DFT results

compound	space group	system	measured	theory	computed band gap [eV]
Pt5Pd	Cmmm	+1.5% shear strain between [001] and [100]	-	r2SCAN	0.0
V$_4$CN	C2/m	on the lattice of Ta4CN	-	MS-PBEl	0.0
rhombohedral LaGaO3	R-3c	at 5 GPa	LaGaO3 (Pnma) at ambient pressure: band gap 4.4 eV	MGGAC	5.2
Rb (rubidium)	Fddd	-	Rb (phase not stated): band gap 0 eV (a metal, no gap)	r2SCAN	0.0
TiCr$_2$CN$_2$	P3m1	-	-	r2SCAN	0.0
Hf$_6$NbCr$_2$In$_3$	Cmmm	-	-	PBEsol	0.0
MgGa$_2$Se$_2$Te$_2$	C2	+2% biaxial strain in the (100) plane, other dimensions held	-	DD-RSH-CAM	2.5
Ti8LiPtCu2	C2/m	-	-	BEEF-vdW	0.0